Simulation summary

We ran HSEsol on Rh2VSn in I4/mmm and found that its volume is 14.8 Å³ per atom. In the lab, it shows a volume of 15.04 Å³/atom (diffraction).
We ran rev-vdW-DF2 on γ-titanium monoaluminide and found that its volume is 16.0 Å³ per atom.
We ran rVV10 on calciotantite (CaO<sub>11</sub>Ta<sub>4</sub>) and found that its volume is 13.3 Å³ per atom. In the lab, it shows a volume of 12.84 Å³/atom (diffraction).
We ran DFT (PBE) on tetragonal erbium(III) phosphate and found that its volume is 12.0 Å³ per atom. When it is measured, the volume is 11.73 Å³/atom (diffraction).
We ran DFT-LDA on 1:2 ordered perovskite barium magnesium tantalum oxide and found that its volume is 13.1 Å³ per atom. Experiment gives it a volume of 13.65 Å³/atom (diffraction).
When orthorhombic chromous orthosilicate in Fddd is calculated with LAK, the volume is 11.2 Å³ per atom. Experimentally, Cr2SiO4 (Fddd) has a volume of 10.89 Å³/atom (diffraction).
We ran r2SCANh on α-trimagnesium diantimonide and found that its volume is 26.1 Å³ per atom. Experimentally, Mg3Sb2 (P-3m1) has a volume of 26.18 Å³/atom (diffraction).
We ran PBE+D3 on hexagonal Co<sub>3</sub>V in P6<sub>3</sub>/mmc and found that its volume is 10.5 Å³ per atom. As measured, Co3V (P6/mmm) has a volume of 11.21 Å³/atom (diffraction).
We ran PBE+D3 on cubic zirconium dodecaboride in Fm-3m and found that its volume is 7.6 Å³ per atom. In experiments on ZrB12 (Fm-3m), the volume is 7.82 Å³/atom (293 K, diffraction).
We ran BLYP on body-centered cubic elemental potassium and found that its volume is 75.6 Å³ per atom. In the lab, it shows a volume of 72.23 Å³/atom (78 K, diffraction).
When cubic As<sub>2</sub>Cd<sub>4</sub>I<sub>3</sub> in Pa-3 is calculated with PBE0, the volume is 31.7 Å³ per atom. In the lab, it shows a volume of 30.46 Å³/atom (diffraction).
We ran MS2 on Zr2SnC MAX phase in P63/mmc and found that its volume is 18.0 Å³ per atom.